Calculated properties

* Mo$_3$WSe$_2$Te$_6$ (P3m1): rVV10 lattice parameter a 3.535 angstrom, c-axis length 27.98 angstrom, ρ 7.652 g/cm3, mean nearest-neighbour distance 2.705 angstrom
* AlGa$_3$N$_4$ (P3m1): PET-OMAD-S+D3(BJ) (machine-learned potential) elastic stiffness c44 88.37 GPa, polycrystalline Poisson's ratio ν (Hill average) 0.272, Vickers hardness (empirical model) 15.64 GPa, longitudinal wave speed c$_L$ in a polycrystal 7.734 km s⁻¹, polycrystalline shear wave velocity 4.327 km s⁻¹, Debye temperature from elastic constants 645.5 K
* GeSi$_2$ (P3m1), keeping the SnSi$_2$ lattice: PBEsol compression modulus 36 GPa
* MoWS$_3$Te (P3m1): PBE+D3(BJ) E$_{form}$ -0.72 eV/atom
* Cr$_2$Br$_5$ (C2/c): PBE computed band gap 0.24 eV
* potassium orthostannate (K$_4$SnO$_4$) (P-43m): PBEsol low-frequency dielectric constant 16.9
* Sn$_2$Ti$_2$S$_7$Se (P3m1): LDA (remark: doubtful: it includes the strain energy of another functional's geometry) E$_{form}$ -0.91 eV/atom
* NiCoHf$_3$Si$_3$ (Amm2), +1.6% biaxial (001) strain at constant perpendicular cell length: PBE electronic DOS in a window of about ±0.4 eV centered on the Fermi energy 0.636 states/eV per atom, strain energy 9.128 meV/atom, average in-plane stress (σ$_{xx}$ + σ$_{yy}$)/2 (tensile > 0) 5.786 GPa
* NbTaAsP (Imm2), under biaxial strain of +1% in the (100) plane: PBEsol strain energy 3.141 meV/atom, average in-plane stress (σ$_{xx}$ + σ$_{yy}$)/2 (tensile > 0) 3.077 GPa
* Sn$_2$Ag (Fm-3m): PBEsol cell volume per atom 24.8 Å3/atom
* Ba (Im-3m): PBE compression modulus 9 GPa [lab value: bulk modulus 9.4 GPa (experimental value quoted from the phonon study of Mizuki et al. 1985)]
* monoclinic Nb6C5 (C2/m), +2.4% biaxial strain in the (001) plane: SevenNet-l3i5 (machine-learned potential) strain energy 15.34 meV/atom, average in-plane stress (σ$_{xx}$ + σ$_{yy}$)/2 (tensile > 0) 8.126 GPa
* InGa3Se4 (P3m1): rVV10 E$_{form}$ -0.52 eV/atom
* rock-salt LaAs (Fm-3m), +1% uniaxial strain along [110]: MACE-MPA-0 (machine-learned potential) (remark: without LO-TO splitting) highest-frequency Γ mode without LO–TO splitting 122 cm⁻¹
* CaAg$_4$SrO$_4$ (C2): PBE ρ 5.474 g/cm3, mean nearest-neighbour distance 2.136 angstrom, lattice parameter a 8.766 angstrom, b-axis lattice constant 9.017 angstrom, c-axis length 6.473 angstrom, β angle of the conventional unit cell 132.4 deg
* MgSnCd$_2$O$_4$ (Pmm2), under biaxial strain of +0.8% in the (001) plane: PBE0@PBE computed band gap 2.23 eV
* Co$_4$GeSi$_3$ (R3), under biaxial strain of -0.5% in the (0001) plane: mBJ computed band gap 0.00 eV
* CrMoW$_2$N$_4$ (Cm), under biaxial strain of -1.5% in the (100) plane: PET-OMat-S (machine-learned potential) cell volume per atom 9.5 Å3/atom
* In$_2$PSb (Cm): LDA E$_{form}$ 0.03 eV/atom
* NbTiCN (P4/mmm): PET-MAD-S 1.6 (machine-learned potential) compression modulus 253 GPa
* θ-tantalum mononitride, +2.4% axial strain in the [0001] direction: PBE lattice parameter a 2.939 angstrom, c-axis length 2.967 angstrom, ρ 14.59 g/cm3, mean nearest-neighbour distance 2.254 angstrom, shortest Ta–X distance (X in the first shell) 2.254 angstrom, maximum first-shell Ta–neighbour separation r$_{max}$ 2.254 angstrom [lab value: unstrained TaN (P-6m2): a = 2.938, c = 2.883 Å (diffraction); unstrained TaN (hexagonal, P-62m): density 14.1 g/cm³ (directly measured, not X-ray density)]
* SrPbAsI (Pmm2): PBE+D3(BJ) cell volume per atom 45.3 Å3/atom
* famatinite (Cu$_3$SbS$_4$): LDA cell volume per atom 18.6 Å3/atom [lab value: volume 19.55 Å³/atom (diffraction)]
* 2H delafossite copper gallium oxide, under biaxial strain of +1% in the (0001) plane: r2SCAN (remark: without LO-TO splitting) highest-frequency Γ mode without LO–TO splitting 762 cm⁻¹ [lab value: unstrained CuGaO2 (rhombohedral delafossite, R-3m): highest zone-centre phonon 729 cm⁻¹ (Raman spectroscopy)]